* trigonal PbGeC2 [P3m1, trigonal]: HSE06@PBE calculated band gap Eg 0.78 eV
* PtCuAl4 [I422], Cd substituting for Al, 1 in 16: GGA-PBE a-axis length 6.171 Å, unit-cell edge length c 5.016 Å, average bond length at the dopant site (15 nearest neighbors) 3.063 Å, change in average atomic volume 1.605 %
* monoclinic Ir3Te2Se4 [Cm, monoclinic]: PET-MAD-S 1.6 (machine-learned potential) polycrystalline transverse sound velocity 2.231 km/s, θD from the mean sound velocity 267.5 K
* vacancy-ordered double perovskite cesium hexachlorostannate(IV) [Fm-3m, cubic]: GGA-PBEsol (remark: doubtful: it includes the strain energy of another functional's geometry) formation enthalpy -1.60 eV/atom
* rhombohedral SnP2S6 [R3, rhombohedral], 2D slab, number of layers: 1: HSE06@PBE calculated band gap Eg 2.24 eV; vs measured: bulk SnP2S6 (layered rhombohedral R3): band gap 2.3 eV (single crystal, UV-Vis-NIR transmission)
* monoclinic KLiNb2O6 [C2, monoclinic], Nb-site Zr (Zr_Nb) (site 1 of 2), 1 in every 6 substituted: GGA-PBEsol total magnetization of the cell 0.999 μB, highest spin magnetic moment among all atomic sites 0.394 μB
* AlB2-type hafnium diboride [P6/mmm, hexagonal]: MS2 average DOS within approximately ±0.4 eV of the Fermi level 0.090 states/eV per atom
* tetradymite-type Sb2SeTe2 [R-3m, rhombohedral], 2D slab, 3-layer: LDA ionization potential (IP) 4.94 eV
* wurtzite beryllium selenide (11-20), 7.3 Å thick layer: rSCAN CBM depth below vacuum 2.86 eV
* trigonal CuAl3 [P-3m1, trigonal]: EAM (force field) volume 14.7 Å³/atom
* rhombohedral InGa2Al2Sb5 [R3m, rhombohedral]: MACE-MPA-0+D3(BJ) (machine-learned potential) elastic stiffness c44 19.70 GPa, VRH Poisson's ratio 0.311, empirically predicted hardness HV 3.483 GPa, polycrystalline P-wave velocity 4.065 km/s, polycrystalline transverse sound velocity 2.128 km/s, θD from the mean sound velocity 228.3 K
* r-boron nitride, 2D slab, number of layers: 1: r2SCAN+rVV10 ionization potential (IP) 6.05 eV
* NaLiNb2O6 [R3], Ti substituting for Nb (site 2 of 2), 1 in 8: GGA-PBE (remark: doubtful) total magnetization of the cell 0.361 μB, highest spin magnetic moment among all atomic sites 0.035 μB
* hexagonal Pt2Sn3 (0001) [P63/mmc, hexagonal], 6.5 Å thick layer: GGA-PBEsol (remark: doubtful) average DOS within approximately ±0.2 eV of the Fermi level 0.446 states/eV per atom
* cubic YHo3N4 [Pm-3m, cubic]: GGA-PBEsol formation enthalpy -1.74 eV/atom
* tetragonal YTaGa6 (100) [I4mm, tetragonal], 8.0 Å thick layer: r²SCAN (remark: doubtful: the cells may differ in a second way, such as a distortion that only some of them made, so their differences needn't come from the stated change) workfunction 4.16 eV
* tetragonal MoGeSi (110) [I4mm, tetragonal], 11.5 Å thick layer: LDA average DOS within approximately ±0.2 eV of the Fermi level 0.546 states/eV per atom
* wurtzite GaN [P63mc], O substituting for N, under -0.75% of biaxial strain in the (0001) plane, 1 in 18: LDA calculated max. energy gap near EF 1.785 eV, calculated ε(lowest unoccupied) − ε(highest occupied) 0.000 eV; vs measured: undoped GaN (P63mc): band gap 3.42 eV (direct)
* hexagonal NbWSe4 [P-6m2, hexagonal], W-site Sb (Sb_W), 1 in every 4 substituted: PBE+D3(BJ) a-axis length 3.440 Å, unit-cell edge length c 12.48 Å, average bond length at the dopant site (6 nearest neighbors) 2.712 Å, change in average atomic volume 4.128 %
* trigonal WSeTe [P-3m1, trigonal], 2D slab, 3-layer: PBE+D3(BJ) cleavage energy Ecl 0.64 J/m²
* monoclinic CuNi2I6 [C2/m, monoclinic], 2D slab, number of layers: 1: PBE+D3(BJ) (remark: not the ground state) workfunction 5.26 eV
* TiHfNbC3 [P3m1], neutral Nb-on-Hf antisite, 24-atom cell, from the pure elements: GGA-PBE (remark: doubtful: it includes the strain energy of another functional's geometry) E_form 0.52 eV
* trigonal Sn2S3Se [P3m1, trigonal], Sn-site vanadium (next to 3 S and 3 Se), 1 in every 8 substituted: LDA (remark: doubtful) total magnetization of the cell 0.000 μB, highest spin magnetic moment among all atomic sites 0.000 μB
* ZrPt3SeS7, 2D slab: HSE06@PBE (remark: doubtful) CBM depth below vacuum 4.90 eV
* monoclinic Cd2ZnHgTe4 [Cm, monoclinic]: SevenNet-0+D3(BJ) (machine-learned potential) B0 41 GPa
* orthorhombic TiVNb2O8 [Immm, orthorhombic]: GGA-PBEsol volume 10.9 Å³/atom
* Ag [R-3m], (0001) surface, 21.3 Å film: SCC-DFTB (tight binding) average DOS within approximately ±0.2 eV of the Fermi level 0.342 states/eV per atom
* hexagonal Gd2O3 [P-3m1], (0001) surface, 5.8 Å film: GGA-PBE (remark: doubtful: it includes the strain energy of another functional's geometry) surface formation energy 0.64 J/m²
* Si3C [Imm2]: r²SCAN polycrystalline P-wave velocity 9.890 km/s, polycrystalline transverse sound velocity 5.959 km/s, θD from the mean sound velocity 798.2 K
* orthorhombic CoCuGaAs (010) [Pmn21, orthorhombic], 11.5 Å thick layer: RPBE average DOS within approximately ±0.2 eV of the Fermi level 0.628 states/eV per atom
* anatase-type zirconium oxide [I41/amd, tetragonal], Zr-site Nb (Nb_Zr), 1 in every 10 substituted: GGA-PBEsol total magnetization of the cell 0.926 μB, highest spin magnetic moment among all atomic sites 0.336 μB
* rhombohedral NbMoAl10 [R-3, rhombohedral]: GGA-PBE average DOS within approximately ±0.4 eV of the Fermi level 0.235 states/eV per atom